First-principles data

| compound | symmetry | theory | result | measured |
|---|---|---|---|---|
| Sb<sub>2</sub>SeS<sub>2</sub> | P2<sub>1</sub>/m, no. 11 | DFT-PBEsol | magnetic moment per atom 0.00 Bohr magnetons per atom | - |
| Zn<sub>2</sub>Nd | Imma, no. 74 | DFT (r2SCAN) | cell volume per atom 21.1 Å³ per atom | volume 21.44 Å³/atom (diffraction) |
| VNaO<sub>2</sub>F<sub>2</sub> | P2<sub>1</sub>, no. 4 | DFT (r2SCAN) | ε(0) 12.0 | - |
| In2(CH3)4(B12H12) | P-1 | r2SCAN+rVV10 | formation energy -0.16 eV/atom | - |